Calculated properties

In2Si [C2/m] by DFT-r2SCAN → magnetization M 0.00 μ_B/atom
FeHSe2 [Pca21] by DFT-r2SCAN → cell volume per atom 16.7 Å³ per atom
MnScThO₅ [Pc, monoclinic] by r²SCAN+U → cell volume per atom 12.3 Å³ per atom
CuSc₃O₅ [P-1, triclinic] by DFT-r2SCAN → theoretical smallest direct band-gap energy E_g,dir 2.52 eV
Ti₆CuGa [P4/mmm, tetragonal] by DFT-r2SCAN → cell volume per atom 16.0 Å³ per atom
CaPd₄Ga₃ (10-16) surface [P6₃/mmc, hexagonal] by DFT-r2SCAN → vacuum work function 4.08 eV
BaCaPd₂O₅ [Cmc2₁, orthorhombic] by DFT-r2SCAN → ρ_calc 6.35 g/cm3, ΔE vs. competing phases 26 meV/atom, cohesive energy (E_coh) 4.72 eV per atom
NiTi₂NbN₅ [C2/m, monoclinic] by DFT-r2SCAN → formation enthalpy -1.11 eV per atom
K₂SrTc₂O₅F₂ [I4/mmm, tetragonal] by DFT-HSE06 → theoretical VBM–CBM gap 2.59 eV
HfNi3 [Pm-3m] by DFT-r2SCAN → bulk elastic modulus 198 GPa
ScN (scandium nitride) [P6₃/mmc, hexagonal] by DFT-r2SCAN → cell volume per atom 11.4 Å³ per atom; vs expt.: ScN (Fm-3m): volume = 10.94 Å³/atom (diffraction)
Cr₂S₃ (chromium(III) sulfide) [Pbcn, orthorhombic] by r²SCAN+rVV10 → ρ_calc 4.04 g/cm3, cohesive energy (E_coh) 4.37 eV per atom; vs expt.: Cr2S3 (phase not stated): density = 3.7 g/cm³ (288 to 298 K), cohesive energy = 4.05 eV per atom (heats of formation)
SrMg₅Ge₃ [Pnma, orthorhombic] by DFT-r2SCAN → cell volume per atom 21.9 Å³ per atom
La4Mn3AlSi4B12 [C222], (130) surface by DFT-r2SCAN → specific surface energy 1.42 J m⁻²
Mn₃PtS₆ [C2/m, monoclinic] by DFT-r2SCAN → ρ_calc 4.89 g/cm3, ΔE vs. competing phases 79 meV/atom, cohesive energy (E_coh) 4.05 eV per atom, total DOS at the Fermi energy 0.31 per eV per atom
ScZrTa₄C₄ [R-3m, rhombohedral] by DFT-r2SCAN → bulk elastic modulus 235 GPa
CaNi3Se4 [Imm2] by DFT-r2SCAN → cell volume per atom 18.7 Å³ per atom
NdAlBi2 [P21/c] by r²SCAN+rVV10 → cell volume per atom 28.8 Å³ per atom
MgPt₄Hg₃ [I4/mmm, tetragonal] by DFT-r2SCAN → shear modulus μ 45 GPa, Young's modulus 124 GPa
SiO₂ (silica) [I-42d, tetragonal] by DFT-r2SCAN → ρ_calc 1.96 g/cm3, ΔE vs. competing phases 364 meV/atom, cohesive energy (E_coh) 6.11 eV per atom; vs expt.: SiO2 (amorphous, fused quartz): density = 2200 kg/m³ (298 K); SiO2 (phase not stated): cohesive energy = 6.24 eV per atom (atomization enthalpy at 298 K, from measured heats, thermochemical cycle)
WCr2Be4B4 [I4/mmm], no spin by DFT-r2SCAN → shear modulus μ 201 GPa, Young's modulus 476 GPa
AuSiTe [Pbcn], no spin by r²SCAN+rVV10 → formation enthalpy -0.12 eV per atom
Sn₂C [P3m1, trigonal] by DFT-r2SCAN → formation enthalpy 0.05 eV per atom
ZnFeIn₂Ga₂O₇N [P3m1, trigonal] by r²SCAN+U → largest site-resolved magnetic moment 3.69 μ_B, volume magnetization μ_0M 0.00 T, FM stabilisation energy against the most favourable competing order -357 meV per magnetic atom